NbWCu2Al4 in C2 | HSE06 | density of states within about 0.4 eV of the Fermi level: 0.383 states/eV per atom
WV3C2N2 in P-6m2 | rMGGAC (remark: doubtful: the run may have ended in a false, metastable or unconverged electronic or spin state) | net moment: 0.1 μB per atom
TiNiAl in P63/mmc | HSE06 | density of states within about 0.2 eV of the Fermi level: 0.455 states/eV per atom
ZrNAt in Pmmn | PET-MAD-S 1.6+D3(BJ) (machine-learned potential) (remark: without LO-TO splitting) | top optical phonon: 643 cm⁻¹
IrCo3Ni3 in R3m | SevenNet-0 (machine-learned potential) | shear modulus (Hill average): 73.03 GPa | Young's modulus (Hill average): 199.5 GPa | elastic constant C11: 410.9 GPa | elastic constant C12: 237.7 GPa | elastic constant C13: 153.7 GPa | elastic constant C33: 350.4 GPa
BaIrPtO6 in P312, (0001) plane strained biaxially by -0.5% | PBEsol (remark: doubtful) | energy relative to the unstrained cell: 0.643 meV/atom | mean in-plane stress, positive in tension: -1.135 GPa
Ti3Sn in Pmmn, -1% axial strain in the [001] direction | PET-MAD-S 1.6 (machine-learned potential) | volume: 18 Å³ per atom
ordered Cs1.5Rb0.5Se in P-4m2 | LDA | calculated band gap: 1.7 eV
ordered Cd0.4Hg0.6S0.8Se0.2 in Imm2, using the Mg2Hg3S4Se cell parameters | HSE06 | calculated smallest direct gap: 0.986 eV
BaCoC2O6 in R-3m, alternating spin-up and spin-down (10-10) planes | PBEsol | volume: 12 Å³ per atom
Ti3MoCoAl5 in P4mm | PET-OMat-S (machine-learned potential) | elastic constant C44: 108.6 GPa | Poisson's ratio (Hill average): 0.287 | longitudinal speed of sound in a polycrystal: 6.642 km/s | transverse speed of sound in a polycrystal: 3.631 km/s | elastic Debye temperature: 487.6 K
C8H10N2 in P2_1/c, external pressure of 8 GPa | r2SCAN+D3(BJ) | longest distance from C to its first shell of neighbours: 1.152 Å | change in volume: -22.66 %
WRu in Pm-3m, using the TiRu cell parameters | PBEsol | calculated band gap: 0.0 eV [measured: unstrained WRu (phase not stated): band gap = 0 eV (a metal, no gap)]
Zr3Nb3Ir2 in Pmm2, strained +1.12% in shear between [100] and [001] | r2SCAN | density of states within about 0.2 eV of the Fermi level: 0.815 states/eV per atom | energy relative to the unstrained cell: 0.310 meV/atom | shear stress: 0.491 GPa
Cs2CuMnI5Cl in Fmm2, ↑↑↓ | r2SCAN | net moment: 0.1 μB per atom
layered perovskite lanthanum dititanate in P2_1 | r2SCAN+D3(BJ) | volume: 13 Å³ per atom [measured: volume = 12.65 Å³/atom (diffraction)]
LiICl2 in P6_3/mmc | r2SCAN | volume: 27 Å³ per atom
V5Pb in Cmmm | PET-MAD-S 1.6 (machine-learned potential) | energy of formation: 0.1 eV per atom
MAX-phase Ta2GaC | MACE-MPA-0 (machine-learned potential) | volume: 14 Å³ per atom
Cs2RbInF6 in Fm-3m | CAM-B3LYP | calculated band gap: 10.6 eV
ordered Rb0.4Na0.6Br in C2/m | SCAN (remark: doubtful: it includes the strain energy of another functional's geometry) | energy of formation: -1.9 eV per atom
ordered WSe1.25Te0.75 in P3m1, (0001) plane strained biaxially by -1% | r2SCAN+D3(BJ) | calculated smallest direct gap: 0.543 eV
V2Mn4GeSi in P4/mmm, P4/mmm order with 67% unlike pairs | PBEsol | density of states within about 0.4 eV of the Fermi level: 0.773 states/eV per atom | spin polarisation near the Fermi level: -44.29 % | largest spin moment on one atom: 0.597 μB | energy relative to the P4/mmm order with 100% unlike pairs: 61.61 meV/atom
CdRh2Se4 in C2/m | HSE06 | calculated smallest direct gap: 0.716 eV
Ca4Ag3Ge in R-3m | PBEsol | energy of formation: -0.4 eV per atom
MgK2SnS4 in P-42m | HSE06 | calculated smallest direct gap: 2.643 eV | hole mass (harmonic mean over directions): 1.721 m_e
CoFe2Si in Fm-3m | LDA | volume: 10 Å³ per atom
MoCo3Si5 in P3m1 | r2SCAN | elastic constant C33: 341.2 GPa | elastic constant C44: 92.44 GPa | Poisson's ratio (Hill average): 0.297 | longitudinal speed of sound in a polycrystal: 7.511 km/s | transverse speed of sound in a polycrystal: 4.039 km/s | elastic Debye temperature: 570.1 K
SrMg2Li6 in Immm | r2SCAN | density of states within about 0.2 eV of the Fermi level: 0.569 states/eV per atom
C8H10P2 in P2_1/c, external pressure of 1 GPa | r2SCAN+D3(BJ)-ATM (remark: doubtful) | hole mass (harmonic mean over directions): 2.983 m_e
BaLa2Ir in R-3m, (0001) plane strained biaxially by -0.5% | HSE06 (remark: doubtful) | mean Fermi velocity: 3.542 10⁵ m/s
ordered Rb1.5K0.5CuAs in Pm | PET-MAD-S 1.6+D3(BJ) (machine-learned potential) | volume: 29 Å³ per atom